Calculated properties

crystal  symmetry  method  remark  result  lab value
Hf5Al3  P63/mcm  optB88-vdW//rev-vdW-DF2  has imaginary modes  formation energy -0.28 eV per atom  -
hexagonal hafnium boride HfB2  P6/mmm, No. 191  RPBE on r²SCAN geometries  -  formation energy -0.98 eV per atom  formation enthalpy = -80 kcal/mol (298 K)
rhombohedral scandium chloride ScCl  R-3m, No. 166  rev-vdW-DF2  not checked against measurements; open d shells are described poorly without a U  formation energy -1.57 eV per atom  -
tetragonal ZnF2  -  rev-vdW-DF2  not checked against measurements  formation energy -2.40 eV per atom  formation enthalpy = -764.4 kJ/mol, or -2.641 eV/atom (298 K, fluorine bomb calorimetry)
monoclinic ZrO2  P21/c, No. 14  RPBE//rev-vdW-DF2  not checked against measurements  formation energy -3.22 eV per atom  formation enthalpy = -1100 kJ/mol (monoclinic, 298 K)
monoclinic platinum iodide PtI3  C2/c, No. 15  r²SCAN+rVV10//rev-vdW-DF2  not checked against measurements  formation energy (from solid Pt and I₂ gas) -0.49 eV per atom  -
tolbachite (CuCl2)  -  rev-vdW-DF2  not checked against measurements; open d shells are described poorly without a U  formation energy -0.64 eV per atom  formation enthalpy = -220.1 kJ/mol (298 K)
marcasite-type RuP2  -  optB88-vdW//rev-vdW-DF2  not checked against measurements  formation energy (from solid Ru and black phosphorus) -0.60 eV per atom  -
tetragonal titanium phosphide Ti3P  P42/n, No. 86  RPBE//rev-vdW-DF2  not checked against measurements  formation energy (from solid Ti and black phosphorus) -0.85 eV per atom  -
hexagonal hafnium bromide HfBr3  P63/mcm, No. 193  optB88-vdW//rev-vdW-DF2  not checked against measurements; has imaginary modes; open d shells are described poorly without a U  formation energy (from solid Hf and Br₂ gas) -1.62 eV per atom  -
C54 TiSi2  Fddd  rev-vdW-DF2  -  formation energy -0.54 eV per atom  formation enthalpy = -170 kJ/mol (give or take 0.029, by high-temperature calorimetry)
tetragonal Pd8Al21 intermetallic  I41/a, No. 88  RPBE//rev-vdW-DF2  counts from a falsely ferromagnetic state of an element  formation energy -0.54 eV per atom  -
MoO2I2  C2/c  r²SCAN+rVV10//rev-vdW-DF2  not checked against measurements; has imaginary modes  formation energy (from solid Mo and O₂ gas and I₂ gas) -1.40 eV per atom  -
FeB-type TiSi  -  r²SCAN+rVV10//rev-vdW-DF2  -  formation energy -0.83 eV per atom  formation enthalpy = -39.2 kcal/mol (orthorhombic)
hexagonal hafnium iodide HfI3  P63/mcm, No. 193  rev-vdW-DF2  not checked against measurements; has imaginary modes  formation energy (from solid Hf and I₂ gas) -1.16 eV per atom  -
TaN  P-62m  PBEsol on r²SCAN geometries  -  formation energy -1.34 eV per atom  TaN (hexagonal): formation enthalpy = -251 kJ/mol (298 K)